We ran RPBE on KLaTi2O6 (Amm2) (+1% biaxial strain in the (001) plane) and found that its volume is 13 Å^3/atom. When WMoN2 (Pmm2) (+1% biaxial strain in the (010) plane) is calculated with DFT (PBE), the volume is 10 Å^3/atom. When hexagonal HfVN2 (P-6m2, No. 187) is calculated with DFT (PBEsol), the ρ_calc is 10.82 g cm⁻³, the average distance from each atom to its closest neighbor is 2.121 angstrom, the cell length a is 2.934 angstrom, the unit cell dimension c is 5.299 angstrom and the V-site bond length averaged over the 6 nearest neighbours is 2.091 angstrom. We ran vdW-DF2 on rhombohedral ordered CdS0.5Se0.5 (R3m, No. 160) (+5.4% shear strain between [11-20] and [0001]) (remark: doubtful: the gap is so narrow that the bands may be inverted) and found that its orientationally averaged effective hole mass (harmonic average) is 0.129 m_e. When cubic Li2AgSn (Fm-3m, No. 225) is calculated with rVV10, the elastic modulus C44 is 36.84 GPa and the Hill-averaged Poisson ratio is 0.316. When cubic MoCo2Al (Fm-3m, No. 225) (+3% uniaxial strain along [001], other dimensions held) is calculated with DFT (r2SCAN), the electronic density of states near the Fermi level (within about 0.2 eV) is 0.555 states/eV per atom, the average band velocity magnitude at E_F is 3.107 10⁵ m/s, the spin polarization around the Fermi energy is 93.00 % and the maximum site-projected spin moment is 1.339 μ_B. When cubic Mn3ZnC (Pm-3m, No. 221) is calculated with DFT (PBEsol), the ρ_calc is 7.380 g cm⁻³, the average distance from each atom to its closest neighbor is 2.053 angstrom, the cell length a is 3.791 angstrom and the Mn-site bond length averaged over the 2 nearest neighbours is 1.896 angstrom. In experiments on it, a = 3.92 Å (perovskite). When BaSrZr2O6 (R3m) is calculated with rigid-ion Morse (force field) (remark: doubtful), the volume is 15 Å^3/atom. When cubic MgNb3 (Pm-3n, No. 223) (+2% biaxial strain in the (001) plane) is calculated with PET-OMat-S (machine-learned potential), the E_strained − E_unstrained is 4.603 meV atom⁻¹ and the mean in-plane normal stress in the tension-positive convention is 2.137 GPa. When delta′-Ti2N (I41/amd) is calculated with DFT (PBE), the electronic density of states near the Fermi level (within about 0.2 eV) is 0.443 states/eV per atom. We ran GFN1-xTB (tight binding) on monoclinic GeSi2N4 (P2_1/m, No. 11) (+1% biaxial strain in the (010) plane) and found that its electron effective mass m* is 0.92 m_e. When trigonal GaAl2N3 (P3m1, No. 156) is calculated with DFT (PBE), the computed bandgap energy is 3.0 eV. Experiment gives GaAl2N3 (alloy, P63mc) a band gap of 4.87 eV (film, optical transmittance and reflectance). We ran DFT (PBEsol) on monoclinic FeCrSi2 (P2_1, No. 4) (+3% uniaxial strain along [100], other dimensions held) and found that its electronic density of states near the Fermi level (within about 0.2 eV) is 0.889 states/eV per atom, its spin polarization around the Fermi energy is -8.33 %, its maximum site-projected spin moment is 0.608 μ_B, its E_strained − E_unstrained is 10.60 meV atom⁻¹ and its tension-positive uniaxial stress is 9.870 GPa. We ran DFT (PBEsol) on Cd4As2S (P3m1) (-3% biaxial strain in the (0001) plane) and found that its electronic density of states near the Fermi level (within about 0.2 eV) is 0.134 states/eV per atom, its E_strained − E_unstrained is 17.60 meV atom⁻¹ and its mean in-plane normal stress in the tension-positive convention is -3.026 GPa. We ran DFT (r2SCAN) on trigonal CrMoN2 (P-3m1, No. 164) (+1.2% biaxial strain in the (0001) plane) (remark: doubtful) and found that its electronic density of states near the Fermi level (within about 0.2 eV) is 0.684 states/eV per atom and its average band velocity magnitude at E_F is 4.249 10⁵ m/s. We ran DFT (PBEsol) on rock-salt strontium oxide and found that its bulk modulus B_0 is 94 GPa. In the lab, it shows a bulk modulus of 87.3 GPa (298 K, adiabatic). We ran DFT (PBEsol) on zinc-blende aluminum phosphide (+3% biaxial strain in the (111) plane) and found that its volume is 21 Å^3/atom. We ran DFT (r2SCAN) on hexagonal Ga3V3N8 (P-6, No. 174) and found that its volume is 13 Å^3/atom. We ran SevenNet-l3i5 (machine-learned potential) on tetragonal Cs3NbO8 (I-42m, No. 121) and found that its formation energy per atom is -1.4 eV/atom. When orthorhombic In6PNAs4 (Pmm2, No. 25) is calculated with PET-OMat-S (machine-learned potential), the volume is 26 Å^3/atom. When tetragonal Cs2AuInBr6 (I4/mmm, No. 139) is calculated with AM05 (remark: doubtful: it includes the strain energy of another functional's geometry), the formation energy per atom is -1.1 eV/atom. When Si3GeSn2 (F222) is calculated with DFT (r2SCAN), the electronic density of states near the Fermi level (within about 0.2 eV) is 0.369 states/eV per atom. We ran optB86b-vdW on monoclinic ordered Pd2Ge0.5Si0.5 (C2/m, No. 12) and found that its electronic density of states near the Fermi level (within about 0.2 eV) is 0.481 states/eV per atom. We ran DFT (PBEsol) on orthorhombic TiTaNi2Al4 (Pmm2, No. 25) (+2.25% shear strain between [001] and [010]) and found that its average distance from each atom to its closest neighbor is 2.545 angstrom, its shortest center-to-vertex distance in the Al coordination polyhedron is 2.437 angstrom and its first-shell Al bond distance (max.) is 3.239 angstrom.